Computed values

cubic LaIn3 (Pm-3m, #221) / optB86b-vdW / volume: 26.7 Å³ per atom
LBO (LiB3O5) (Pna21, #33) / r²SCAN / volume: 8.9 Å³ per atom [observed: volume = 8.98 Å³/atom (173 K, diffraction)]
hcp Er / vdW-DF-cx / volume: 29.3 Å³ per atom [observed: volume = 30.64 Å³/atom (diffraction)]
CrF2 (P21/c) / GGA-PBE / volume: 13.9 Å³ per atom [observed: volume = 12.96 Å³/atom (diffraction)]
cubic LaV2Al20 (Fd-3m, #227) / revPBE / volume: 17.2 Å³ per atom [observed: volume = 16.99 Å³/atom (diffraction)]
rhombohedral Tl2O (R-3m, #166) / vdW-DF2 / volume: 27.6 Å³ per atom [observed: volume = 22.51 Å³/atom (diffraction)]
C15 HfMo2 / revPBE+D3 / volume: 17.4 Å³ per atom [observed: volume = 17.97 Å³/atom (diffraction)]
orthorhombic FeTe2 / PBE0 / volume: 21.2 Å³ per atom [observed: volume = 21.44 Å³/atom (diffraction)]
orthorhombic Ba3Gd2P4S16 (Pbcn, #60) / RPBE / volume: 28.0 Å³ per atom [observed: volume = 24.87 Å³/atom (293 K, diffraction)]
Rh2S3 (Pbcn) / revPBE+D3 / volume: 15.2 Å³ per atom [observed: volume = 15.54 Å³/atom (diffraction)]
hexagonal Lu5Si3 (P63/mcm, #193) / BLYP / volume: 23.3 Å³ per atom [observed: volume = 22.35 Å³/atom (diffraction)]
orthorhombic Ag2CrO4 / r2SCANh / volume: 13.8 Å³ per atom [observed: volume = 13.99 Å³/atom (diffraction)]